Na2SrSbH (P4/mmm); PBEsol; E_f: -0.58 eV per atom
Ga3AlN4 (I-42m), [001] axis strained uniaxially by -1.5%; optB86b-vdW; computed band gap: 2.36 eV; vs measured: Ga3AlN4 (alloy, P63mc): band gap 3.95 eV (film, 106 nm, 300 K, spectroscopic ellipsometry)
La2Au (R-3m); LDA (remark: doubtful: it includes the strain energy of another functional's geometry); E_f: -0.33 eV per atom
MgYGaO4 (Imma), in the unit cell of MgScGaO4; evGW0@r²SCAN; computed E_g^dir: 5.672 eV
Be5Zr (P6/mmm); PBEsol; ρ_ph(300 K) in the ab plane: 31.10 μΩ-cm; ρ_c (phonon-limited, 300 K): 31.75 μΩ-cm; λ_e-ph: 0.400; electronic mean free path ℓ at 300 K: 9.154 nm
B2 PdCu, biaxial ε_∥ = -1.5%, (111) plane; HISS; volume per atom: 13.2 A^3/atom; vs measured: unstrained PdCu (Pm-3m): volume 13.34 Å³/atom (diffraction)
Mg2Hg2SSe3 (P3m1), -3% biaxial strain in the (10-10) plane; PET-OMAD-S (machine-learned potential); strain energy E_s: 9.034 meV per atom; direction-averaged in-plane stress σ_ip (positive for tension): -1.824 GPa
BaZn2GeSi (I4mm); SevenNet-0 (machine-learned potential); elastic stiffness coefficient c44: 15.63 GPa; ν (Hill average): 0.377; longitudinal wave speed c_L in a polycrystal: 3.529 km s⁻¹; polycrystalline shear wave velocity: 1.566 km s⁻¹; Debye temperature (elastic): 188.6 K
CsRb3Cl8 (Cm); PET-OMAD-S (machine-learned potential); K_0: 14 GPa
CsRbAlGaS4 (C2); vdW-DF2; volume per atom: 31.6 A^3/atom
ZnSiAsP (I212121); LDA; energy of mixing ΔE_mix (reference states: ZnSiP2 and ZnSiAs2, both in space group I-42d): 7.593 meV per atom
HfTiCu (P4/nmm); MACE-MPA-0 (machine-learned potential) (remark: without LO-TO splitting); maximum zone-center phonon frequency (no LO-TO splitting): 262 cm^-1